First-principles data

| Formula | Space group | Case | Method | Atomic volume [A^3/atom] | experimental value |
|---|---|---|---|---|---|
| La2LuAlO6 | P4/mmm | - | LAK | 13 | - |
| rock-salt ScP | Fm-3m | - | r2SCAN+rVV10 | 19 | volume 18.74 Å³/atom (diffraction) |
| cubic ScPb2TaO6 | Fm-3m | - | PBE | 14 | - |
| GeSiCSn | Pm | under biaxial strain of -0.5% in the (010) plane | PET-OMat-S (machine-learned potential) | 19 | - |
| Zr3Al3C5 | P63/mmc | - | PBEsol | 12 | - |
| Ta3WSi2 | C2 | - | AM05 | 15 | - |
| Pb2ZrTiO6 | I4/m | - | PBEsol | 13 | - |
| Na2CoGaO4 | C2/m | uniaxial strain ε = +2.4% along [010] | PBEsol | 10 | - |
| Na2SnPbI6 | P4/m | - | optB88-vdW | 46 | - |
| MgLu2O4 | I4/mmm | - | LDA | 11 | - |
| InGaAlP3 | P3m1 | - | AM05 | 22 | - |
| Co3Cu2 | P3m1 | under biaxial strain of -2% in the (0001) plane | PET-OMat-S (machine-learned potential) | 11 | - |